DFT results

TlLa3As in P6_3/mmc
functional: DFT-r2SCAN
atomic volume: 30.8 Å³ per atom

Mn2GeIrO6 in R3
functional: r²SCAN+U
atomic volume: 10.8 Å³ per atom

half-Heusler PbPdZr
functional: DFT-r2SCAN
atomic volume: 22.2 Å³ per atom

UO3 in Pnma
functional: DFT-r2SCAN
atomic volume: 18.1 Å³ per atom
experiment: UO3 (Pm-3m): volume 18.06 Å³/atom (diffraction)

orthorhombic BaBr2 in Pnma
functional: DFT-r2SCAN
atomic volume: 34.6 Å³ per atom
experiment: volume 33.90 Å³/atom (diffraction)

CoFeNaAs2 in P4/nmm
functional: DFT-r2SCAN
atomic volume: 20.7 Å³ per atom

K2NiF4-type MgRb2F4
functional: DFT-r2SCAN
atomic volume: 16.2 Å³ per atom

CuNbS2 in P-3m1
functional: DFT-r2SCAN
atomic volume: 17.0 Å³ per atom

wurtzite-derived MnGeN2
functional: DFT-PBEsol
atomic volume: 11.5 Å³ per atom

ZnCuCsS2 in Cmme
functional: DFT-r2SCAN
atomic volume: 24.8 Å³ per atom

KCl3 in P4/mmm
functional: DFT-r2SCAN
atomic volume: 32.1 Å³ per atom

hexagonal delafossite FeAgO2
functional: DFT-r2SCAN
atomic volume: 12.4 Å³ per atom
experiment: FeAgO2 (R-3m): volume 12.39 Å³/atom (diffraction)